Calculated properties

1. In4GaP5 (space group Imm2), -3.6% uniaxial strain along [001], other dimensions held: HSE06@PBE calculated smallest direct gap 1.560 eV; vs measured: unstrained Ga0.2In0.8P (alloy, F-43m): band gap 1.54 eV (single crystal, 300 K, direct, absorption)
2. GaTe, sheet, +1.5% biaxial strain in its plane: PBE+D3(BJ) electron effective mass 0.28 electron masses
3. TiSi (space group Cmmm): PBEsol density of states within about 0.2 eV of the Fermi level 0.539 states/eV per atom, mean Fermi velocity 4.411 10⁵ m/s, shear modulus (Hill average) 60.00 GPa, Young's modulus (Hill average) 158.1 GPa, Poisson's ratio (Hill average) 0.317, longitudinal speed of sound in a polycrystal 7.080 km/s; vs measured: TiSi (Pnma): Young's modulus 214.84 GPa
4. FePdNi6 (space group P4/mmm): PBEsol density of states within about 0.2 eV of the Fermi level 1.153 states/eV per atom, spin polarisation near the Fermi level -66.11 %, largest spin moment on one atom 2.776 μB
5. SnGeSiSe6 (space group Cc): PBE formation energy -0.29 eV per atom
6. TiMnSi2 (space group P21): PBEsol formation energy -0.53 eV per atom
7. Ti2AlRuO6 (space group R3): PBEsol (remark: doubtful: the average over energy may be far from the value at the Fermi level itself, and can even change the other way) density of states within about 0.2 eV of the Fermi level 0.475 states/eV per atom
8. HfSiC2 (space group P63mc): r²SCAN+rVV10 volume 13.0 Å³ per atom
9. AsPN2Cl4 (space group Cm): PET-MAD-S 1.6+D3(BJ) (machine-learned potential) volume 23.5 Å³ per atom
10. Ba2ZrTiO6 (space group P4/mmm), -1.5% uniaxial strain along [110]: revTPSS volume 13.8 Å³ per atom
11. HfVO4 (space group Pmn21): revTPSS magnetic moment 0.17 μB per atom
12. PtPd5Si3 (space group Amm2), +2.25% strain applied along the [001] axis: PBE lattice constant a 3.546 Å, lattice constant b 11.10 Å, lattice constant c 6.674 Å, density 10.26 g/cm³, mean distance to the nearest neighbour 2.476 Å, shortest distance from Pt to its first shell of neighbours 2.409 Å
13. Ge3N4 (space group I-43d), (110) in-plane biaxial strain of -0.75%: PBE electron effective mass 0.20 electron masses
14. ZrNbHf2Si4 (space group Pmmm): PBEsol formation energy -0.53 eV per atom
15. WC2 (space group P6222): LDA density of states at the Fermi level 0.312 states/eV per atom
16. TiNbSi4 (space group I4/mmm): WC calculated band gap 0.00 eV
17. WIrAl3 (space group I4mm): PBE density of states within about 0.2 eV of the Fermi level 0.705 states/eV per atom
18. PbCdSSe (space group P4/mmm): PET-OMat-S (machine-learned potential) shear modulus (Hill average) 26.32 GPa, Young's modulus (Hill average) 67.65 GPa, elastic constant C11 80.85 GPa, elastic constant C12 47.96 GPa, elastic constant C13 22.96 GPa, elastic constant C33 123.9 GPa
19. C, 2D form, biaxial in-plane strain ε = +3%: rVV10 (remark: doubtful) work function 4.54 eV
20. BaSrRu2O6 (space group P4/mmm): PBE density of states within about 0.2 eV of the Fermi level 0.474 states/eV per atom, spin polarisation near the Fermi level -1.15 %
21. MnFeNi2 (space group Cmmm), -1.2% biaxial strain in the (100) plane: PET-OMat-S (machine-learned potential) energy relative to the unstrained cell 2.764 meV/atom, mean in-plane stress, positive in tension -3.277 GPa
22. MnCrP8 (space group C2): PBEsol mean distance from the Mn site to its 6 nearest neighbours 2.279 Å
23. WCrN2 (space group P3m1): PBE density 9.740 g/cm³, mean distance to the nearest neighbour 1.900 Å, lattice constant a 3.008 Å, lattice constant c 5.742 Å, mean distance from the Cr site to its 4 nearest neighbours 1.861 Å
24. Sr3Ti2PbO9 (space group P4/mmm): PBE volume 13.4 Å³ per atom
25. β-Si3N4 (space group P63/m), +2.25% uniaxial strain along [0001]: PBE (remark: without LO-TO splitting) highest zone-center phonon 1008 cm⁻¹; vs measured: unstrained Si3N4 (P63/m): highest zone-centre phonon 1047 cm⁻¹ (Raman)
26. TiWSi4 (space group Amm2): PET-MAD-S 1.6 (machine-learned potential) shear modulus (Hill average) 94.70 GPa, Young's modulus (Hill average) 237.1 GPa
27. Sr2TiMnO6 (space group P4/mmm): PET-OMat-S (machine-learned potential) (remark: not the ground state) bulk modulus 146 GPa
28. KCo2Se2 (space group I4/mmm), under an applied pressure of 1.5 GPa: PBEsol magnetic moment 0.40 μB per atom
29. pyrargyrite Ag3SbS3: LDA (remark: doubtful: the gap is so narrow that the bands may be inverted) hole mass (harmonic mean over directions) 0.405 m_e
30. W2MoTe6, 2D form: GLLB-SC hole mass (harmonic mean over directions) 0.490 m_e
31. Au7Ag (space group Pmmm), -0.75% strain applied along the [001] axis: PBE volume 17.8 Å³ per atom
32. BaAu4Bi2 (space group R-3m), (0001) in-plane biaxial strain of +1%: PET-MAD-S 1.6 (machine-learned potential) volume 26.8 Å³ per atom